Computed values

formula, symmetry, method, ΔH_f [eV/atom], expt.
CuSr2As2O8, #12, r2SCAN+U, -2.0, -
Ni7Ge4, #44, r2SCAN meta-GGA, -0.2, -
Fe5O7, #8, r2SCAN+U, -1.5, -
Nb7KO9, #123, r2SCAN meta-GGA, -2.4, -
CuLaSb2, #129, r2SCAN meta-GGA, -0.8, -
half-Heusler BiCoZr, -, r2SCAN+rVV10, -0.4, -
Bi2Ca4O, #139, r2SCAN+rVV10, -1.8, -
Ge2Te3, C2/m, r2SCAN+U+rVV10, 0.0, -
Sn3TiBa4O12, #123, r2SCAN meta-GGA, -2.7, -
InZn3CuS5, #1, r2SCANh, -0.9, -
LaAuO2, P63/mmc, HSE06 hybrid DFT, -2.3, -
UCuBa2O6, #87, HSE06 hybrid DFT, -2.7, -
Cr5Sr5O14, #166, r2SCAN+U, -2.7, -
TiSc2N3, #139, r2SCAN+rVV10, -2.2, -
L21 InZrAu2, -, r2SCAN meta-GGA, -0.5, -
Sc7NCl12, #148, r2SCAN meta-GGA, -2.2, -
Sc3TaRh4, Im-3m, r2SCAN meta-GGA, -0.9, -
MgTiIn2, P4/mmm, r2SCAN+rVV10, -0.2, -
Sn2SrO5, #64, r2SCAN meta-GGA, -2.1, -
Y6IrS5, C2/m, r2SCAN meta-GGA, -2.0, -
Y2C3, I-43d, r2SCAN meta-GGA, -0.4, -
MoAg6Cl12, #148, r2SCAN meta-GGA, -0.8, -
SnDySbO6, #149, HSE06 hybrid DFT, -2.2, -
Sb4Te3, R-3m, r2SCAN+rVV10, -0.1, -
cubic Laves phase Al2Tb, -, r2SCAN meta-GGA, -0.6, -
quadruple perovskite Fe4Cu3NdO12, -, r2SCAN meta-GGA, -1.6, -
CsBr3, #62, r2SCAN meta-GGA, -1.1, "formation enthalpy = -432.6 kJ/mol (298.15 K, National Bureau of Standards evaluation of measurements)"
PdSe, #131, r2SCAN meta-GGA, -0.4, -
Rb3YF6, Fm-3m, r2SCAN+rVV10, -3.5, -
WGd6O12, #148, HSE06 hybrid DFT, -3.3, WGd6O12 (phase not stated): formation enthalpy = -6410.3 kJ/mol (298 K)
Dy2ZrS5, Pnma, r2SCAN meta-GGA, -2.2, -
ZnSn2As2, R-3m, r2SCAN+rVV10, -0.1, -